First-principles data

| formula | symmetry | system | theory | remark | result | observed |
|---|---|---|---|---|---|---|
| Ti2PdNiSi4 | Pm | at 1.5 GPa | DFT (PBEsol) | - | maximum first-shell bond length around silicon 2.891 Å; relative change in volume ΔV/V_0 -0.967 % | - |
| Al8P3NAs4 | R3m | - | MACE-MPA-0 (machine-learned potential) | - | VRH shear modulus G 34.10 GPa; Young's modulus (Voigt–Reuss–Hill average) 90.51 GPa; C11 137.6 GPa; C12 64.24 GPa; C13 57.76 GPa; C33 151.6 GPa | - |
| Cd2STe | P-4m2 | - | DFT (PBE) | - | volume 31.0 Å³/atom | - |
| Pd₄Al₃Pb | R3, no. 146 | - | r2SCAN meta-GGA | - | ρ 9.269 g cm⁻³; mean nearest-neighbor separation 2.564 Å; lattice constant a 7.074 Å; cell length c 8.852 Å; mean distance d_avg of the 13 nearest atoms from the Pb site 2.942 Å | - |
| beta-FeB | Pnma | no spin | DFT (PBE) | - | D(E) averaged from about 0.2 eV below to about 0.2 eV above E_F 1.307 states/eV per atom; E − E_FM (reference started ferromagnetic) 125.7 meV per Fe atom | - |
| WMoSe4 | P-6m2 | +1% biaxial strain in the (0001) plane | HSE06@PBE | - | calculated lowest direct bandgap 1.664 eV | unstrained WMoSe4 (alloy, P63/mmc): smallest direct gap = 1.6 eV (80 K, reflectance) |
| ScInAl₂N₄ | P1, no. 1 | P1 order with 67% unlike pairs | DFT (PBE) | doubtful | orientationally averaged effective hole mass (harmonic average) 1.053 m₀ | - |
| In₃P₂Sb | C222, no. 21 | - | DFT (PBEsol) | - | configurational energy (I4̄m2 ordering taken as zero) -1.094 meV atom⁻¹ | - |
| ZrWSe5 | I4mm | - | rSCAN | - | calculated band-gap energy 0.00 eV | - |
| HfSiSe | P4/nmm | - | PET-MAD-S 1.6+D3(BJ) (machine-learned potential) | - | C44 92.57 GPa; Poisson's ratio (Voigt–Reuss–Hill average) 0.208; polycrystalline longitudinal sound velocity 4.768 km/s; isotropic aggregate V_S 2.895 km/s; θ_D from the mean sound velocity 363.4 K | - |
| zinc-blende AlAs | F-43m | +4.5% uniaxial strain along [001], other dimensions held | GW (G0W0 from PBE) | - | calculated band-gap energy 1.94 eV | unstrained AlAs (zincblende, F-43m): band gap = 2.15 eV (298 K) |
| K₂SbNbO₆ | Fm3̄m, no. 225 | - | DFT (PBE) | - | Poisson's ratio (Voigt–Reuss–Hill average) 0.206; polycrystalline longitudinal sound velocity 7.787 km/s; isotropic aggregate V_S 4.738 km/s; θ_D from the mean sound velocity 657.8 K | - |